Calculated properties

SevenNet-l3i5 (machine-learned potential) predicts that Au3Ag5 (#6) (uniaxial [100] strain of -1%) has an atomic volume of 18 Å³ per atom. PBE0@PBE gives Rb4HCl3 (#123) (biaxial ε∥ = -1%, (100) plane) a calculated smallest direct gap of 5.322 eV. GW (G₀W₀@PBE) gives Sc3BN4 (P3m1) a calculated energy gap of 2.8 eV. SevenNet-l3i5 (machine-learned potential) predicts that Ir5Ni3Ge4 (#25) (remark: doubtful: it relaxed to a cell whose proportions differ from the given one's by over 8%) has a lowest zone-center optical phonon frequency (negative if imaginary) of -60.96 cm⁻¹. r2SCAN gives Ba2TiPbO6 (Amm2) (+1.5% biaxial strain in the (001) plane) an atomic volume of 15 Å³ per atom. vdW-DF-cx gives ordered GaTe0.25Se0.75 (#156) (under uniaxial strain of +2.4% in the [11-20] direction, other dimensions fixed) an energy relative to the unstrained structure of 3.971 meV atom⁻¹ and a stress along the uniaxial loading direction (positive for tension) of 1.746 GPa. r2SCAN predicts that Ge2Sb2Se5 (#8) (remark: doubtful: the gap is so narrow that the bands may be crossed or inverted) has a calculated energy gap of 0.1 eV. PBEsol gives HfTiNbVN4 (#10) (fixed HfTiTaNbN4 cell) a density of electronic states g(E) within roughly 0.2 eV on either side of the Fermi level of 0.479 states/eV per atom, a spin polarization ratio near the Fermi energy of 3.29 % and a largest local spin magnetic moment μ_spin of 0.871 μB. Experiment gives SiO2 (P3221) a volume of 12.58 Å³/atom (diffraction). PBE+D3 gives low quartz (SiO2) an atomic volume of 12 Å³ per atom. PBE+D3 gives ordered MgS0.5Se0.5 (#156) (pressure: 4 GPa) an ε∞ (isotropic average) of 4.391. MACE-MPA-0 (machine-learned potential) gives Sn3ZrPtS7 (I4mm) an atomic volume of 25 Å³ per atom. LAK predicts that ordered EuS0.5Te0.5 (#123) (remark: doubtful: it includes the strain energy of another functional's geometry) has an E_f of -1.9 eV per atom. PBEsol gives GeCO4 (#216) (remark: doubtful: two programs disagree under PBEsol) a shear sound speed (polycrystalline) of 3.221 km/s and a Debye temperature (elastic) of 441.3 K. LDA predicts that AgZn (#166) has a density of electronic states g(E) within roughly 0.2 eV on either side of the Fermi level of 0.277 states/eV per atom and a ΔE relative to the CsCl-type structure of 32.29 meV atom⁻¹. r2SCAN predicts that W2TeReO12 (#47) has a density of electronic states g(E) within roughly 0.4 eV on either side of the Fermi level of 0.157 states/eV per atom. When CrO2 (P42/mnm) is measured, the saturation moment per atom is 0.67 μB (rutile, 0 K). PW91 predicts that rutile CrO2 (Pnnm before geometry optimization) has a net spin moment of 0.7 μB per atom.